Computed values

| compound | symmetry | case | functional | remark | result | measured |
|---|---|---|---|---|---|---|
| Rb2N2O3Se2S | Pm | +1.6% biaxial (001) strain at constant perpendicular cell length | DFT-PBEsol | - | average nearest-neighbor distance ⟨dNN⟩ 1.769 Å; shortest N–neighbor distance in the first coordination shell 1.243 Å; maximum first-shell bond length around nitrogen 1.249 Å | - |
| Ga4Al3N7 | R3m | - | PET-OMat-S (machine-learned potential) | - | c44 99.54 GPa; VRH Poisson's ratio 0.235; Vickers hardness (empirical model) 17.22 GPa; longitudinal sound velocity vl (polycrystalline) 8.271 km/s; transverse acoustic velocity vT in polycrystalline form 4.866 km/s; θD from the mean sound velocity 716.1 K | - |
| TiNbN2 | P4/mmm | +1.5% shear, axes [110] and [001] | rSCAN | - | D(E) averaged from about 0.2 eV below to about 0.2 eV above EF 0.454 states/eV per atom; avg. Fermi velocity vF 7.795 10⁵ m/s | - |
| ordered Zn0.25Cd0.75O | P-43m | uniaxial strain ∥ [001]: +2.25%, transverse dimensions constant | DFT (r2SCAN) | - | calculated band gap 0.17 eV | unstrained Zn0.25Cd0.75O (alloy, Fm-3m): optical gap 2.8 eV |
| In3GaTe2Se2 | P3m1 | [1-100] axis strained uniaxially by -3% | PBE+D3(BJ) | - | a-axis length 4.037 Å; c-axis length 16.93 Å; mass per unit volume 5.639 g/cc; average nearest-neighbor distance ⟨dNN⟩ 2.685 Å; shortest Ga–neighbor distance in the first coordination shell 2.621 Å; maximum first-shell bond length around gallium 2.686 Å | - |
| In2SbAsSe3Te3 | - | two-dimensional (2D) nanosheet | DFT-PBEsol | - | calculated minimum direct band gap 0.710 eV | - |
| Mn2NiZn | P4/mmm | +1% uniaxial strain along [100] | DFT-PBE | - | D(E) averaged from about 0.2 eV below to about 0.2 eV above EF 0.716 states/eV per atom; avg. Fermi velocity vF 3.340 10⁵ m/s; spin polarization around the Fermi energy -44.74 %; largest local magnetic moment (spin contribution) 3.395 Bohr magnetons; strain energy 0.066 meV/atom; σ_uniaxial (tensile > 0) 0.231 GPa | - |
| Sr3MgPtO6 | R-3c | uniaxial strain ∥ [1-100]: +1.6%, transverse dimensions constant | DFT (LDA) | doubtful: the differences between the cells may be largely numerical noise or rounding | directionally averaged hole effective mass (harmonic mean) 1.713 m_0 | - |
| InB5As2Sb4 | P3m1 | - | MACE-MPA-0 (machine-learned potential) | - | atomic volume 19.4 A^3/atom | - |
| CdZn5S3Se3 | Cm | +3% biaxial (100) strain at constant perpendicular cell length | PW91 | - | directionally averaged hole effective mass (harmonic mean) 0.363 m_0 | - |
| Si6GeSn5 | P3m1 | - | DFT-PBEsol | - | formation energy from the elements 0.17 eV per atom | - |
| ordered CdTe0.25Se0.75 | P-43m | - | PET-OMAD-S (machine-learned potential) | - | B0 47 GPa | - |
| CoCuSi2 | Pmc21 | biaxial ε∥ = +0.75%, (001) plane | DFT-PBEsol | doubtful | strain energy 1.129 meV/atom | - |
| ordered W0.75Mo0.25Te2 | Pm | biaxial ε∥ = +2%, (001) plane | PBE+D3(BJ) | - | a-axis length 6.401 Å; b 3.558 Å; c-axis length 13.23 Å; mass per unit volume 9.218 g/cc; average nearest-neighbor distance ⟨dNN⟩ 2.749 Å; shortest W–neighbor distance in the first coordination shell 2.708 Å | - |
| TaNbTe5 | Pm | - | DFT-PBE | - | a-axis length 5.541 Å; b 5.575 Å; c-axis length 8.599 Å; mass per unit volume 5.983 g/cc; average nearest-neighbor distance ⟨dNN⟩ 2.716 Å; angle between the a and c axes of the conventional cell 107.7 degrees | - |
| AlB2-type NbB2 | P6/mmm | -2% uniaxial strain along [0001] | SevenNet-l3i5 (machine-learned potential) | - | lowest q = 0 optical phonon frequency ν_opt (minus sign if imaginary) 368.4 1/cm | - |